DFT (PBEsol) gives Br3Cl3K2Os in Fmm2 a calculated band gap of 0.00 eV. DFT (PBE) gives NiO in Fm-3m (-1.2% biaxial strain in the (001) plane) (remark: not the ground state) a spin polarisation near the Fermi level of -4.45 % and a mean in-plane stress, positive in tension of -1.921 GPa. DFT (r2SCAN) predicts that Ba2F2Mn2OSe2 in I4/mmm (AFM, alternating (101) planes) (remark: doubtful: it includes the strain energy of another functional's geometry) has an energy relative to the ferromagnetic start of -115.9 meV per Mn atom. DFT (LDA) predicts that AlN8ScY6 in C2/m (remark: doubtful: the gap is so narrow that the bands may be crossed or inverted) has a calculated band gap of 0.07 eV. PET-OMat-S+D3(BJ) (machine-learned potential) predicts that Cl2I2Ta in Immm has a volume of 29.9 Å³/atom. DFT (r2SCAN) gives N6Ti5Zr in C2/m ((001) plane strained biaxially by -2%) a longest distance from N to its first shell of neighbours of 2.192 Å and a strain normal to the (001) plane of 1.441 %. DFT (PBE) gives Ni4PtSi3 in R3 (lattice fixed to that of Ni4GeSi3) a density of states within about 0.2 eV of the Fermi level of 0.478 states/eV per atom. DFT (PBEsol) gives Hf2NbO8Zr in P-4m2 ((110) plane strained biaxially by +1%) a strain normal to the (110) plane of -0.495 %. TASK predicts that Fe2Ge3 in P-4c2 has a calculated smallest direct gap of 0.368 eV. As measured, BaSi (Cmcm) has a = 5.028, b = 11.929, c = 4.131 Å (diffraction, on the paper's own axes) and a density of 4.433 g/cm³ (X-ray). DFT (PBE) gives BaSi in Cmcm a lattice constant a of 5.053 Å, a lattice constant b of 12.15 Å, a lattice constant c of 4.152 Å, a density of 4.311 g/cm³, a mean distance to the nearest neighbour of 2.962 Å and a shortest distance from Ba to its first shell of neighbours of 3.417 Å. DFT (PBEsol) gives Cd3SSeTe in P3m1 a formation energy of -0.39 eV/atom. PBE+U gives AgF4Ni in Cmmm a magnetic moment of 0.17 μB/atom. DFT (r2SCAN) predicts that CuS2V in P-3m1 (remark: not the ground state) has a formation energy of -0.79 eV/atom. HSE06@PBE gives NaAlSiO4 in P63 a calculated smallest direct gap of 5.796 eV. DFT (PBEsol) gives C6Ta4WZr in P3m1 a density of states within about 0.4 eV of the Fermi level of 0.312 states/eV per atom. PBE+D3(BJ) predicts that WV2ReS8 in P-6m2 (+1.5% shear strain between [1-100] and [0001]) has a mean distance to the nearest neighbour of 2.368 Å, a shortest distance from W to its first shell of neighbours of 2.405 Å and a longest distance from W to its first shell of neighbours of 2.407 Å. DFT (r2SCAN) predicts that GeO8SiSn2 in Pm (remark: doubtful: it includes the strain energy of another functional's geometry) has a formation energy of -2.06 eV/atom. SevenNet-l3i5 (machine-learned potential) gives AlGaO3 in R3c (ε_[0001] = -1%, uniaxial) a lowest optical phonon at the zone centre (negative if imaginary) of 174.2 cm⁻¹. DFT (r2SCAN) predicts that PdCuSnBi in P3m1 (on the lattice of AuCuSnBi) has a density of states within about 0.2 eV of the Fermi level of 0.403 states/eV per atom. DFT (PBE) predicts that N6TaW5 in Pm (biaxially strained by +1.6% in the (001) plane, cell otherwise fixed) has a density of states within about 0.4 eV of the Fermi level of 0.495 states/eV per atom, an energy relative to the unstrained cell of 12.46 meV/atom and a mean in-plane stress, positive in tension of 11.70 GPa. In experiments on TiO2 (P42/mnm), the volume is 10.39 Å³/atom (diffraction). MACE-MPA-0 (machine-learned potential) gives TiO2 in Fd-3m a volume of 24.9 Å³/atom. WC predicts that CrB-type BV in Cmcm ((001) plane strained biaxially by -0.75%) has a density of states within about 0.2 eV of the Fermi level of 0.298 states/eV per atom and a mean Fermi velocity of 3.949 10⁵ m/s. Experiment gives ClK (Fm-3m) a formation enthalpy of -2.262 eV/atom (298 K). PET-OMAD-S (machine-learned potential) predicts that zincblende ClK has a formation energy of -1.87 eV/atom. DFT (PBE) predicts that Ge2O8SiSn in P2/m has an electron effective mass of 0.24 m_e.